Computed values

At the SCAN level, ZrNbWC3 (P3m1) shows an electronic DOS in a window of about ±0.2 eV centered on the Fermi energy of 0.342 states/eV per atom.
At the DFT (PBE) level, bcc iron (Im-3m) shows a c12 of 150.4 GPa, a c44 of 104.5 GPa and a highest spin magnetic moment among all atomic sites of 2.205 Bohr magnetons. Experimentally, Fe (Im-3m) has a C12 of 141 GPa (α, bcc, single crystal, 298 K), a C44 of 116.4 GPa (bcc, single crystal, 298 K) and an ordered moment of 2.22 μB (bcc, for Fe, polarised neutron diffraction).
According to DFT (PBE), platinum silicide (PtSi) (P213) has a cell volume per atom of 15 Å³/atom. Experiment gives PtSi (Pnma) a volume of 14.79 Å³/atom (diffraction).
According to DFT (PBEsol), CuAu-I ordered In0.5Ga0.5As (P-4m2) has a G_VRH of 32.63 GPa, a Hill-averaged Young's modulus of 83.14 GPa, a c11 of 109.8 GPa, a c12 of 26.31 GPa, a c13 of 46.76 GPa and a c33 of 92.88 GPa.
At the GW (G₀W₀@PBE) level, ordered Sn0.5Si0.5O2 (Cmmm) shows a calculated electronic band gap of 3.7 eV.
At the DFT (PBEsol) level, Cu2InGaO4 (P-3m1) (at 9 GPa) shows an effective mass of electrons of 0.48 m_e.
According to DFT (PBE), CSi3 (P3m1) (remark: without LO-TO splitting) has a highest phonon wavenumber at q = 0 (without LO–TO splitting) of 700 cm⁻¹.
According to DFT (PBEsol), BeZnSe2 (P3m1) has a volumetric mass density of 4.910 g/cc, a mean nearest-neighbour distance of 2.284 Å, a unit-cell parameter a of 3.798 Å, a cell parameter along the c axis of 6.290 Å and an average distance from the Be site to its 4 nearest neighbors of 2.278 Å.
At the DFT (PBEsol) level, CuFeOSe (P3m1) (remark: not the ground state) shows a total magnetic moment per atom of 1.1 μB/atom.
At the AM05 level, HfSnSi2O8 (Pm) ((001) plane strained biaxially by +2%) shows an effective mass of electrons of 0.40 m_e.
According to DFT (PBEsol), BaAl2ZrO6 (P4/mmm) has an enthalpy of formation of -2.9 eV atom⁻¹.
At the DFT (PBEsol) level, Li2MnSnS4 (I-42m) (remark: doubtful) shows a hole effective mass (harmonic mean over directions) of 0.641 m_e.
According to revTPSS, BAs (P63/mmc) has a cell volume per atom of 12 Å³/atom. When BAs (F-43m) is measured, the volume is 13.63 Å³/atom (diffraction).
According to RPBE, Fe2Co4PbSi (R-3m) ((0001) plane strained biaxially by -1%) has an electronic DOS in a window of about ±0.2 eV centered on the Fermi energy of 0.629 states/eV per atom, a DOS spin polarization near EF of -27.33 % and a highest spin magnetic moment among all atomic sites of 2.736 Bohr magnetons.
According to MACE-MPA-0 (machine-learned potential), tungsten trioxide (WO3) (Cmcm) (uniaxial [100] strain of -2%) (remark: without LO-TO splitting) has a highest phonon wavenumber at q = 0 (without LO–TO splitting) of 864 cm⁻¹.
According to WC, ordered In0.25Al0.75 (P-6m2) (in the CdAl3 lattice) (remark: without LO-TO splitting) has a highest phonon wavenumber at q = 0 (without LO–TO splitting) of 336 cm⁻¹.
According to PBEsol+U, tetragonal barium titanate (under 4 GPa pressure) (remark: doubtful) has a wavenumber of the lowest-lying optical phonon at the Brillouin zone centre (negative if imaginary) of 174.2 cm⁻¹.
According to DFT (PBEsol), In2Ga5N7 (I-4m2) ((001) plane strained biaxially by -0.8%) has a strain-induced change in total energy of 1.158 meV atom⁻¹ and an average in-plane stress (tensile positive) of -1.780 GPa.
At the RPBE level, PbGe (F-43m) (remark: without LO-TO splitting) shows a highest phonon wavenumber at q = 0 (without LO–TO splitting) of 160 cm⁻¹.
According to LAK, Ta2VN3 (P-6) has a calculated electronic band gap of 0.0 eV.
According to PET-OMat-S (machine-learned potential), MgCd2ZnSe4 (P1) has an enthalpy of formation of -0.8 eV atom⁻¹.
According to PET-MAD-S 1.6 (machine-learned potential), Cs2NbF6 (P-3m1) has a cell volume per atom of 19 Å³/atom. Experiment gives it a volume of 19.50 Å³/atom (293 K, diffraction).
At the DFT (PBEsol) level, ordered In0.5GaAl0.5S3 (R3) shows a calculated lowest direct band-gap energy E_dir of 1.136 eV.
According to revPBE, a sheet of HfTiSe4 has a WF of 5.3 eV.